crystal; space group; case; functional; remark; result; measured
Hf2TaRu; P4/mmm; Zr substituting for Hf, 1 in 16; DFT (PBEsol); -; substitution energy 0.13 eV; -
monoclinic As2Rh2Sr; No. 14; (001) face, slab thickness = 12.6 Å; DFT (PBEsol); -; electronic density of states near the Fermi level (within about 0.2 eV) 0.381 states/eV per atom; -
Ir2P2Y; -; (100) surface slab, roughly 8 angstroms thick, using the ordered phase's crystallographic axes, outermost iridium atoms replaced by rhodium; HSE06 hybrid DFT; -; calculated band-gap energy 0.00 eV; -
orthorhombic ordered AlP0.75As0.25; No. 25; -; HISS; -; "calculated maximum gap around the Fermi energy 2.342 eV; calculated HOMO-LUMO gap 2.342 eV"; -
monoclinic Al3Cu2HfNiSc2; No. 8; Ni_{Cu} (q = 0), calculated in a cell of 27 atoms; BEEF-vdW; -; electronic density of states near the Fermi level (within about 0.4 eV) 0.583 states/eV per atom; -
hexagonal P2PdW; No. 194; C_{P}, on 1 of 16 sublattice sites; r2SCAN meta-GGA; -; electronic density of states near the Fermi level (within about 0.4 eV) 0.252 states/eV per atom; -
rhombohedral GaPdRu2Sc4; No. 166; (11-20) face, slab thickness = 6.8 Å; WC; -; calculated band-gap energy 0.00 eV; -
orthorhombic Cl3INa2Sn; No. 38; -; DFT (PBEsol); -; electron effective mass m* 0.49 m_0; -
orthorhombic Ag5Au5Ba2; No. 47; Ca_{Ba} (next to 12 Ag and 6 Au), on 1 of 4 sublattice sites; DFT (PBEsol); -; electronic density of states near the Fermi level (within about 0.4 eV) 0.374 states/eV per atom; -
monoclinic Pt2SSe5Ta; No. 8; v_{Pt} (q = 0) (next to 1 S and 5 Se), 36-atom simulation cell, with respect to the elemental phases; r2SCAN+rVV10; doubtful: a reported test of magnetic order or of stability may not show what is said of it; ΔE_f 1.21 eV; -
GdRhSi; Pnma; -; HSE06 hybrid DFT; -; total magnetic moment per atom 2.41 Bohr magnetons per atom; -
D03 Fe3Ga; Fm-3m; -; HSE06 hybrid DFT; -; maximum local spin moment 3.211 μB; ordered moment = 2.5 μB (for Fe)
tetragonal La4O2Sn3Sr2; No. 139; v_{Sr} (q = 0), 33-atom simulation cell, with respect to the elemental phases; PET-OMAD-S+D3(BJ) (machine-learned potential); -; ΔE_f 3.52 eV; -
tetragonal ordered PbS0.25Se0.5Te0.25; No. 123; (110) face, slab thickness = 12.3 Å; HSE06 hybrid DFT; -; "⟨d_NN⟩ 2.866 Å; vertical distance between the film's topmost and bottommost nuclei 9.901 Å; shortest interatomic distance 2.682 Å"; -
tetragonal Au2RhSc; No. 123; Hf_{Sc}, on 1 of 8 sublattice sites; DFT-LDA; doubtful: it includes the strain energy of another functional's geometry; substitution energy 0.63 eV; -
rhombohedral O12V6W; No. 148; -; PBEsol+DMFT; -; "highest long-lived on-site d-electron moment in the paramagnetic (PM) phase 1.940 μB; largest instantaneous d-shell moment m_inst 2.151 μB"; -
half-Heusler LiZnAs; F-43m; (110) surface, 16.6 Å film; r2SCAN meta-GGA; -; ionization energy 4.12 eV; -
rhombohedral Ga4PdRh2Y; No. 166; (11-20) face, slab thickness = 8.4 Å; r2SCAN meta-GGA; -; "⟨d_NN⟩ 2.553 Å; vertical distance between the film's topmost and bottommost nuclei 6.621 Å; shortest interatomic distance 2.447 Å"; -
monoclinic Fe2Ni2PdPt2; No. 12; (100) face, slab thickness = 8.1 Å; DFT (PBEsol); -; WF 4.64 eV; -
monoclinic Cl2H3Rb5; No. 12; -; HSE06 hybrid DFT; -; "lattice parameter a 15.52 Å; cell length b 4.424 Å; lattice parameter c 11.19 Å; ρ_calc 2.655 g/cm3; ⟨d_NN⟩ 2.968 Å; β angle of the conventional unit cell 125.3 °"; -
rhombohedral Co5Cu2; No. 166; -; DFT (PBEsol); -; lowest optical phonon frequency at Γ (imaginary shown as negative) 60.55 cm-1; -
orthorhombic Ca2GePt2; No. 43; -; MACE-MPA-0 (machine-learned potential); -; lowest optical phonon frequency at Γ (imaginary shown as negative) 54.45 cm-1; -
pyrite N2Pt; -; Mn_{Pt}, 6.25% Mn substitution; r2SCAN+SOC; -; "calculated maximum gap around the Fermi energy 0.932 eV; calculated HOMO-LUMO gap 0.932 eV"; -
cubic O2Ru; No. 205; Ag_{Ru}, on 1 of 8 sublattice sites; SOGGA; -; electronic density of states near the Fermi level (within about 0.4 eV) 0.553 states/eV per atom; -
orthorhombic Ga2STe2; No. 44; (100) face, slab thickness = 8.2 Å; r2SCAN meta-GGA; -; ionization energy 5.68 eV; -
monoclinic O4SbSc; No. 14; -; DFT-LDA; -; calculated band-gap energy 2.33 eV; -
tetragonal CoFe2; No. 139; (110) face, slab thickness = 7.9 Å; HSE12s; doubtful: the cells may be in different spin or electronic states, so their differences needn't come from the stated change; total magnetic moment per atom 2.72 Bohr magnetons per atom; -
monoclinic C5Hf4Nb; No. 12; Zr_{Hf} (site 1 of 2), on 1 of 12 sublattice sites; r2SCAN meta-GGA; -; "lattice parameter a 5.645 Å; cell length b 3.259 Å; lattice parameter c 13.45 Å; mean distance between the dopant and its 6 nearest neighbours 2.330 Å; volume change per atom 0.307 %"; -
rhombohedral S2Sn; No. 166; -; vdW-DF2; -; "calculated maximum gap around the Fermi energy 1.283 eV; calculated HOMO-LUMO gap 1.283 eV"; S2Sn (P-3m1): band gap = 2.2 eV (n-type)
monoclinic ordered Ga0.75Al1.25NP; No. 6; v_{P} (q = 0) (site 1 of 4), 32-atom simulation cell, with respect to the elemental phases; r2SCAN meta-GGA; -; ΔE_f 3.00 eV; -
tetragonal Ge2MoZr2; No. 127; -; rev-vdW-DF2; -; electronic density of states near the Fermi level (within about 0.2 eV) 0.348 states/eV per atom; -
hexagonal Al6IrSi2; No. 189; (10-10) face, slab thickness = 11.5 Å; r2SCAN meta-GGA; -; WF 3.66 eV; -